Computed values

BaZnOSe (Cmcm) was studied in r²SCANh, where its volume equals 20.9 Å³/atom. The (110) surface of ScAu2Al (Fm-3m) was studied in r²SCAN, where its surface energy equals 1.19 J/m2. Within r²SCAN, HgCu2SiTe3Se (Cm) is found to have a volume of 26.6 Å³/atom. Within the RPA on the volume (on PBEsol's orbitals), Na2Zn2Si2O7 (C2221) is found to have a volume by the RPA of 12.44 Å³ per atom. Nb2Ti2C3 (C2/m) was studied in r²SCAN, where its bulk modulus equals 220 GPa. Within r²SCAN+U+rVV10, V6O11 (P-1) is found to have a density of 4.69 g/cm³ and an energy above competing phases of 1 meV/atom. Within r²SCAN, Al4GeO8 (C2/m) is found to have a volume of 9.9 Å³/atom. Within HSE06, Mn2La2O3Se2 (I4/mmm) is found to have a calculated least direct gap of 3.04 eV. Within diffusion Monte Carlo on cohesion (with LDA's fixed nodes), NaGe2N3 (Cmc21) is found to have a cohesive energy by diffusion Monte Carlo of 4.29 eV per atom. Within a photovoltaic cell's simulation (drift-diffusion, with HSE06's gap and AMSET on r²SCAN's bands), GeSi7 (P-43m) is found to have a cell efficiency under the laser at 520 nm of 8.6 %, a fill factor under the laser at 520 nm of 64 %, a short-circuit current per watt under the laser at 520 nm of 360 mA/W and an open-circuit voltage under the laser at 520 nm of 0.37 V. Bi2Ag3Na3 (R-3m) was studied in r²SCAN+rVV10, where its density equals 6.47 g/cm³ and its cohesive energy equals 2.48 eV/atom. Within r²SCAN+DMFT at 600 K with a fixed double counting, paramagnetic, Co2YSi (Cmcm) is found to have a paramagnet's gap by DMFT of 0.0 eV, a mass enhancement by DMFT of 1.36, an electronic heat capacity coefficient γ by DMFT, per formula unit of 7.9 mJ/(mol K²), a largest instantaneous local moment along one axis by DMFT of 1.41 μB and a paramagnet's largest lasting local moment along one axis by DMFT of 0.25 μB. a (010)-oriented wolframite-type magnesium tungstate surface was studied in r²SCAN+rVV10, where its ionization energy equals 7.31 eV. Within diffusion Monte Carlo on cohesion (with LDA's fixed nodes), yttrium(III) telluride (Y2Te3) (Fddd) is found to have a cohesive energy by diffusion Monte Carlo of 4.921 eV per atom. Within SCAN, aluminum tetraoxycarbide (Al4CO4) (Cmc21) is found to have a volume of 12.3 Å³/atom. In experiments on it, the volume is 12.46 Å³/atom (diffraction). Sn2SrBa3O6 (P-3m1) was studied in G0W0 with the Bethe-Salpeter equation (from r²SCAN) (remark: estimated for the indirect exciton, with the direct one at 3.36 eV), where its calculated optical gap by G0W0 and the Bethe-Salpeter equation equals 2.97 eV. Mo2ZnO4 (Ima2) was studied in r²SCAN, where its net moment equals 0.00 μB/atom. Within r²SCAN, ScTi4N5 (C2/m) is found to have a bulk modulus of 275 GPa. Within r²SCAN, a (10-12)-oriented Fe5Ge surface (P-3m1) is found to have a surface energy of 2.16 J/m2. Within G₀W₀@r²SCAN, before the exciton, Rb3YF6 (I4/mmm) is found to have a calculated band gap by G0W0, before the exciton of 9.38 eV. Hf3Nd2O8Cl2 (Pbcn) was studied in r²SCAN+rVV10, where its bulk modulus equals 76 GPa. Bi3InSe6 (R3m) was studied in HSE06, where its calculated least direct gap equals 0.97 eV. C15 CaPt2 (Fd-3m) was studied in r²SCAN, where its density equals 12.78 g/cm³, its energy above competing phases equals -99 meV/atom, its cohesive energy equals 5.50 eV/atom and its states at Fermi level equals 0.68 per eV per atom. AlMnCo2 (Fm-3m) was studied in r²SCAN, where its energy of formation equals -0.36 eV/atom. Measurements on AlMnCo2 (alloy, Pm-3m) find a formation enthalpy of -110.4 kJ/mol (298 K, high-temperature direct synthesis calorimetry).